Computed values

| Formula | Space group | System | measured | Functional | Remark | Result |
|---|---|---|---|---|---|---|
| Ir₈Cu | #139 | - | - | PET-OMat-S (machine-learned potential) | - | bulk elastic modulus 300 GPa |
| Ge2Mg3ZnO6 | P4mm | - | - | SevenNet-0 (machine-learned potential) | doubtful: it includes the strain energy of another functional's geometry | E_form -1.65 eV per atom |
| NiPt | #38 | - | Ni0.5Pt0.5 (alloy, Fm-3m): saturation moment per atom 0.22 μB (average moment per atom) | BLYP | - | total magnetic moment per atom 0.56 Bohr magnetons per atom |
| HgZn4SSe4 | R3m | - | - | r2SCAN | - | mean atomic volume 23.3 Å³/atom |
| AuSi₂ | #61 | - | - | HSE06 | - | calculated electronic band gap 0.00 eV |
| AuIn₂ | #62 | under biaxial strain of -3% in the (001) plane | unstrained AuIn2 (Fm-3m): density 10.3 g/cm³ | r2SCAN | - | unit cell dimension a 7.296 angstrom; b 4.049 angstrom; cell parameter along the c axis 9.032 angstrom; crystallographic density D_x 10.62 g/cm³; mean NN distance 2.842 angstrom; shortest Au–X distance (X in the first shell) 2.772 angstrom |
| BaCaPt | #129 | - | - | PBEsol | - | E_form -0.63 eV per atom |
| Ni₂CuSn | #123 | - | - | PBEsol | - | minimum optical phonon frequency ω_min at the Γ point (imaginary modes negative) 135.6 cm⁻¹ |